Calculated properties

tetragonal Zr2LiAu (space group P4/mmm), fixed Zr2PdAu cell; HSE06; N(E) within ~0.2 eV of EF 0.834 states/eV per atom; mean Fermi velocity ⟨vF⟩ 4.293 10⁵ m/s
tetragonal MgPbP2 (space group I-42d), fixed MgGeP2 cell; PBEsol; calculated direct gap Eg,dir 0.892 eV
rhombohedral In2CoNiSb2 (space group R3m), (10-10) plane strained biaxially by +1%, remaining dimensions unchanged; PBEsol; lowest optical-branch frequency at the BZ center (negative for an imaginary mode) 74.00 cm⁻¹
hexagonal NbIrGe (space group P-6m2); HISS+SOC; V/N 15 Å^3/atom; vs experiment: NbIrGe (Pnma): volume = 15.52 Å³/atom (diffraction)
tetragonal Gd3RhZn2 (space group P4/mmm); r2SCAN; transverse elastic wave velocity in the polycrystal 1.792 km/s; elastic Debye temperature θD 213.1 K
orthorhombic WMo2CoRu (space group Fmm2); r2SCAN; crystallographic density Dx 12.44 g/cm³; mean nearest-neighbour distance 2.575 Å; mean bond length at the Co site for 14-fold coordination 2.781 Å; mean bond length at the Ru site for 14-fold coordination 2.822 Å
orthorhombic K2PtSe2 (space group Immm); HSE06; calculated Eg 2.0 eV
PdPtF6 (space group R-3), -0.5% uniaxial strain along [0001]; OFR2; N(E) within ~0.2 eV of EF 1.078 states/eV per atom
tetragonal RbNaLi2Se2 (space group P4mm); PBEsol; static k value 9
orthorhombic Mo2WRh5 (space group Amm2); PBEsol; V/N 14 Å^3/atom
tetragonal Ag2NaNbSe4 (space group I-42m), fixed K2NaNbSe4 cell; HSE06; calculated direct gap Eg,dir 1.511 eV
wurtsalt ZnZrN2 (space group P3m1), external pressure of 2.5 GPa; WC; calculated Eg 2.1 eV